First-principles data

compound  space group  case  method  remark  result  experiment
Cu1 Ir1 Rh1 Si1  F4̄3m  Rh(Si)⁰, supercell size: 32 atoms  r2SCAN+SOC  -  density of states within about 0.4 eV of the Fermi energy 0.568 states/eV per atom  -
Ac1 Bi2 Li2 Rb1(112̄0) surface  P3̄m1  7.3-Å-thick slab  hybrid DFT (HSE06)  -  calculated smallest direct gap 0.980 eV  -
K2 O2 Pb1  P1̄  N(O) (site 1 of 4), 1 of 16 replaced  r2SCAN+rVV10  -  net spin magnetization integrated over the cell 1 μ_B; largest on-site spin moment 0.784 μ_B  -
Y4RuIr2  R-3m  (0001) surface, 15.5 Å film  HSEsol  doubtful: it includes the strain energy of another functional's geometry  surface formation energy 1.0 J m⁻²  -
Cu1 Sr2(110) surface  I4/mmm  8.0-Å-thick slab  DFT (PBEsol)  -  workfunction 2.6 eV  -
Ge1 Hf1 N2 O1  Cm  C(N) (next to 2 Ge and 1 Hf), 1 of 14 replaced  r2SCAN+rVV10  -  net spin magnetization integrated over the cell 1 μ_B; largest on-site spin moment 0.552 μ_B  -
Al2 Cu1 Ir1  Cmme  V(Ir)⁰, 32-atom simulation cell, with respect to the elemental phases  DFT (PBEsol)  -  formation energy 3.4 eV  -
Bi2 Sb2 Se3 Te3  C2/m  V(Sb)⁰, supercell size: 30 atoms  PBEsol+D3(BJ)  doubtful  net spin magnetization integrated over the cell 0.005 μ_B; largest on-site spin moment 0.000 μ_B  -
LiAg3Lu4Te8  P-3m1  -  PBEsol0  doubtful: the result may owe much to the strain of another method's geometry  calculated VBM–CBM gap 1.9 eV  -
F6 Pb1 Zr1(110) surface  Cmme  15.6-Å-thick slab  sX-LDA  -  ionisation energy 9.9 eV  -
Heusler Co2MnGa  Fm-3m  (110) surface, 6.0 Å film  DFT (PBEsol)  -  workfunction 4.7 eV  -
Ag6 La1 Sr2  -  (101̄0) thin film, approximately 14 Å in thickness, {11-20}-oriented in the parent hexagonal frame, cadmium in place of the outermost silver  DFT (PBEsol)  -  nearest-neighbor distance averaged over all atoms 2.926 Å; thickness t measured between outermost atomic centres 12.07 Å; minimum distance d_min from a substitution site to any atom in the rest of the slab 2.800 Å  -
ordered Si₀.₅Ge₀.₅(001) surface  P4₁22  4.2 Å film with H-terminated surfaces  optB86b-vdW  -  EA 3.1 eV  -
Sc3Zn4Si2  P-62m  -  PBEsol+SOC  -  density of states within about 0.4 eV of the Fermi energy 0.363 states/eV per atom  -
Ir1 La2 Pd1(010) surface  P2₁/m  6.5-Å-thick slab  DFT (r2SCAN)  -  workfunction 3.1 eV  -
Al1 Co1 Nb1  I4mm  Mn(Nb), 1 of 9 replaced  DFT (r2SCAN)  doubtful: the cells may be in different spin or electronic states, so their differences needn't come from the stated change  substitution energy E_sub 0.1 eV  -
Sb1 Y2  I4/mmm  -  DFT (PBEsol)  -  volume 27 Å³/atom  -
6H-ZnS  -  Te(Zn) (site 2 of 3), 1 of 24 replaced  r2SCAN+D3(BJ)-ATM  -  substitution energy E_sub 4.4 eV  -
Fe1 K2 O6 Ru1  R3m  -  PET-OMat-S (machine-learned potential)  -  K_0 57 GPa  -
ordered In₀.₄Ga₀.₆P(100) surface  I4̄m2  7.9-Å-thick slab  hybrid DFT (HSE06)  -  EA 3.8 eV  -
S1 Se1 Sn1  P6₃mc  In(Sn), 1 of 8 replaced  HSE06+D3(BJ)  doubtful: the cells may be in different spin or electronic states, so their differences needn't come from the stated change  calculated largest energy gap near the Fermi level 1.245 eV  S1 Se1 Sn1 (alloy, P-3m1): band gap = 1.59 eV (nanostructure, diffuse reflectance)
Mo1 Nb2 Zr1(110) surface  P4/mmm  9.1-Å-thick slab  r2SCAN+SOC  -  workfunction 4.3 eV  -
Ti₂AlC MAX phase  P6₃/mmc  F(C), 1 of 8 replaced  DFT-LDA  doubtful: it includes the strain energy of another functional's geometry  substitution energy E_sub -1.6 eV  -
Cu1 In2 La1(001) surface  Cmcm  10.9-Å-thick slab  hybrid DFT (HSE06)  doubtful: it includes the strain energy of another functional's geometry  surface formation energy 1.0 J m⁻²  -
Cu3Au-type Pt₃In  -  Ti(In), 1 of 8 replaced  vdW-DF3-opt1  -  density of states within about 0.4 eV of the Fermi energy 0.654 states/eV per atom  -
Ga3 Pt4 Si1 Y2  P4̄m2  Pb(Si), 1 of 4 replaced  DFT (r2SCAN)  -  substitution energy E_sub 1.8 eV  -
Co2 Ge2 Y1(100) surface  P4/nmm  4.0-Å-thick slab  HSEsol  doubtful  density of states within about 0.2 eV of the Fermi energy 0.578 states/eV per atom  -
ordered Hg₀.₂₅Zn₀.₇₅S(112̄0) surface  P3m1  5.8-Å-thick slab  r2SCAN+rVV10  -  EA 3.9 eV  -
Ag2 In1 La5  I4/mcm  V(In)⁰, supercell size: 32 atoms  DFT-LDA  -  density of states within about 0.4 eV of the Fermi energy 1.322 states/eV per atom  -
Al1 Co6 Fe3 In2  Immm  -  DFT (r2SCAN)  -  volume 13 Å³/atom  -
Cd2 Mg1 S2 Te1(112̄0) surface  P3m1  10.6-Å-thick slab  PET-MAD-S 1.6 (machine-learned potential)  -  surface formation energy 0.3 J m⁻²  -
Ca3AlO  Pm-3m  Na substituting for Ca, 1 in 24  HSE03+SOC  -  density of states within about 0.4 eV of the Fermi energy 0.452 states/eV per atom  -